DFT results

Compound	Symmetry	System	experiment	Theory	Result
LiAlSiS₄	Pnma	-	-	r2SCAN	bulk elastic modulus 62 GPa
CrTiN₂	Cmcm	-	-	r2SCAN	largest local moment 2.66 μ_B; magnetic polarization J 0.00 T; magnitude of the spin polarization at the Fermi level 0.00 %; FM stabilisation energy against the most favourable competing order -295 meV per magnetic atom
Li₂MgTa₂Nb₂O₈	P2/m	-	-	DD-r2SCANH with spin-orbit coupling	DD-r2SCANH minimum direct gap minus fundamental gap 0.00 eV
Ti₂MnNi₃Sb₃	Imm2	-	-	r2SCAN	bulk elastic modulus 128 GPa
CuSbTeS	P3m1	-	-	HSE06	volume per atom 24.7 Å3/atom
SrNiO₃ (strontium nickelate)	C2/m	temperature: 300	-	Boltzmann equation in PET-MAD, on a structure that the potential relaxed and DFT didn't	relative coherence contribution to the lattice thermal conductivity at 300 K (BTE, machine-learned potential) 19.74 %; four-phonon scattering rate normalized to the total rate for heat-carrying phonons at 300 K (BTE with MLP force constants) 12.1 %; MFP below which phonons contribute 50% of κ_lat at 300 K (ML potential, BTE) 11.9 nm; κ_lat (a axis, 300 K, MLIP-BTE) 1.78 W m⁻¹ K⁻¹; lattice thermal conductivity along the b axis at 300 K from the Boltzmann transport equation with a machine-learning potential 2.16 W m⁻¹ K⁻¹; lattice thermal conductivity κL in the c direction at 300 K from the phonon BTE with a machine learning interatomic potential 3.15 W m⁻¹ K⁻¹
ordered In₂.₅Ga₀.₅Pb₂(001) slab	P4/m	-	-	r2SCAN	specific surface energy 0.32 J/m2
CrRh₃O₆	R3	-	-	HSE06	computed direct band gap 2.94 eV
TbBiO₃	R3̄	-	-	HSE06	formation energy per atom -2.34 eV/atom
In₄Se₅	C2	temperature: 600, carriers: electrons, doping: 19	-	r2SCAN	best-to-worst-axis S²σ ratio at 600 K from AMSET, at the electron concentration that maximizes the best-axis S²σ 50.9; maximum figure of merit zT under electron doping at 600 K using an assumed lattice thermal conductivity 0.35; deformation potential constant E1 for electrons 2.4 eV; ε_inf specified in the AMSET settings 7.9
Ta4Fe5Sb4	P-43m	-	-	r2SCAN	volume per atom 16.4 Å3/atom
Tl₂PdAs₄Se₈	P1̄	-	-	r2SCAN+rVV10	volume per atom 26.7 Å3/atom
BaSr₆PbBe₄Ti₇O₂₆	P1	-	-	r2SCAN	density 5.27 g/cm3; signed distance to the hull of all other phases (positive above) 48 meV per atom; cohesion energy 6.27 eV/atom
BaP₂O₆ (barium metaphosphate)	P3̄1m	-	BaP2O6 (P212121): volume = 14.08 Å³/atom (diffraction)	r2SCAN	volume per atom 11.8 Å3/atom
LiGe(114) slab	I4₁/amd	-	-	r2SCAN	specific surface energy 0.57 J/m2
Sc₂SiBSe(202̄3) slab	P6₃/mmc	-	-	r2SCAN	specific surface energy 1.25 J/m2